Crystal & Space group & Case & Theory & Remark & Result & measured \\
\hline
Ag$_3$ClBr$_2$ & No. 164 & - & RPBE & - & atomic volume 26.1 A^3/atom & - \\
MgCr$_2$Te$_4$ & No. 227 & at 5 GPa & AM05 & - & magnetic moment 0.86 μB/atom & - \\
BST 50/50 & No. 123 & at 3 GPa & rigid-ion Morse (force field) & - & atomic volume 12.2 A^3/atom & - \\
LiReSbBi & No. 139 & - & PW91 & - & atomic volume 22.6 A^3/atom & - \\
Co$_4$HfZrSi$_4$ & No. 65 & at 10 GPa & LAK & - & average DOS within approximately ±0.2 eV of the Fermi level 0.382 states/eV per atom & - \\
Al2AsSb & R3m & -1.5% biaxial strain in the (0001) plane & PET-OMat-S (machine-learned potential) & without LO-TO splitting & maximum zone-center phonon frequency (no LO-TO splitting) 352 cm^-1 & - \\
SnSi$_5$C$_6$ & No. 5 & at 5 GPa & r²SCAN & - & a 9.896 Å; unit-cell parameter b 4.437 Å; unit-cell edge length c 6.267 Å; D$_{calc}$ 4.210 g/cm3; mean NN distance 1.890 Å; d$_{min}$(Sn–first shell) 2.097 Å & - \\
Mg2GeO2S2 & Cm & - & GGA-PBEsol & - & directionally averaged hole effective mass (harmonic mean) 0.583 m0 & - \\
magnesium tin nitride & No. 160 & cell parameters taken from MgGeN$_2$ & MACE-MPA-0 (machine-learned potential) & without LO-TO splitting & maximum zone-center phonon frequency (no LO-TO splitting) 709 cm^-1 & - \\
AlB2-type zirconium boride & - & biaxially strained by -2.4% in the (0001) plane & PET-MAD-S 1.6 (machine-learned potential) & without LO-TO splitting & maximum zone-center phonon frequency (no LO-TO splitting) 748 cm^-1 & - \\
MgZn$_3$O$_4$ & No. 156 & - & GGA-PBEsol & - & E$_{form}$ -1.79 eV atom⁻¹ & - \\
W$_3$MoSe$_8$ & No. 44 & biaxially strained by -1.5% in the (010) plane & GFN1-xTB (tight binding) & - & calculated minimum direct band gap 1.355 eV & - \\
ZrVGe$_4$ & No. 22 & - & WC & doubtful: the k-mesh, or the interpolation on it, may be too coarse & average DOS within approximately ±0.2 eV of the Fermi level 0.403 states/eV per atom & - \\
WMoS$_2$Se$_2$ & No. 156 & biaxially strained by -0.5% in the (0001) plane & optB88-vdW & - & electron band mass 0.50 m0 & - \\
WMo$_3$N$_4$ & No. 164 & uniaxial strain ε = -2.25% along [0001] & r²SCAN & - & average transverse strain 0.610 % & - \\
praseodymium cuprate & No. 139 & - & GGA-PBEsol & - & atomic volume 12.8 A^3/atom & volume 13.69 Å³/atom (diffraction) \\
Ta$_5$Al$_2$C$_3$ & No. 166 & biaxially strained by -2% in the (0001) plane & GGA-PBE & - & average DOS within approximately ±0.2 eV of the Fermi level 0.156 states/eV per atom; E(ε) − E(0) 16.36 meV per atom; mean in-plane stress (negative in compression) -9.808 GPa & - \\
delta′-niobium(III) nitride & - & - & TPSS & - & average DOS within approximately ±0.2 eV of the Fermi level 0.276 states/eV per atom; mean Fermi velocity ⟨v$_F$⟩ 4.466 10⁵ m/s & - \\
PtAu & No. 187 & uniaxial strain ε = -0.5% along [0001] & PET-OMat-S (machine-learned potential) & - & atomic volume 16.7 A^3/atom & - \\
HfZrCN & No. 123 & - & r²SCAN & - & bulk modulus 257 GPa & - \\
In$_3$GaO$_6$ & No. 148 & R$\bar{3}$ chemical order, 12% hetero-pairs & r2SCAN0 & doubtful: it includes the strain energy of another functional's geometry & E − E(R3 ordering) 9.630 meV per atom & - \\
cubic barium zirconium oxide & No. 221 & biaxially strained by +2% in the (111) plane & GGA-PBE & - & calculated minimum direct band gap 3.126 eV & unstrained BaZrO3 (cubic perovskite, Pm-3m): smallest direct gap 4.86 eV (UV-visible transmittance) \\
ScInN$_2$ & No. 166 & biaxially strained by +1% in the (0001) plane & HSE06 & - & calculated bandgap energy 2.24 eV & - \\
SiGe & No. 24 & - & Tersoff (force field) & - & atomic volume 21.3 A^3/atom & - \\
tantalum diarsenide & No. 12 & - & PET-OMAD-S (machine-learned potential) & - & E$_{form}$ -0.52 eV atom⁻¹ & - \\
KGdGeS4 & P21 & - & PBE+U & - & largest atomic spin magnetic moment 6.870 μB & - \\
BiC3InN6 & R3c & - & GGA-PBEsol & without LO-TO splitting & maximum zone-center phonon frequency (no LO-TO splitting) 2195 cm^-1 & - \\
In2PAs & P-4m2 & - & GGA-PBE & without LO-TO splitting & maximum zone-center phonon frequency (no LO-TO splitting) 278 cm^-1 & - \\
tungsten(VI) sulfide & No. 129 & - & PET-OMAD-S (machine-learned potential) & - & Hill-averaged shear modulus G$_H$ 12.33 GPa; polycrystalline Young's modulus (Hill) 31.53 GPa; second-order elastic constant C$_{11}$ 87.34 GPa; second-order elastic constant C$_{12}$ 58.84 GPa; second-order elastic constant C$_{13}$ 8.54 GPa; second-order elastic constant C$_{33}$ 10.19 GPa & - \\
L12 Fe$_3$Ge & - & - & GGA-PBEsol & - & E$_{form}$ -0.14 eV atom⁻¹ & - \\
BaSrHf2O6 & P4/mmm & -1.6% isotropic strain within the (110) plane & PET-OMat-S+D3(BJ) (machine-learned potential) & - & atomic volume 13.9 A^3/atom & - \\
In$_3$GaN$_4$ & No. 8 & biaxially strained by +1.2% in the (100) plane & GFN1-xTB (tight binding) & - & atomic volume 16.4 A^3/atom & - \\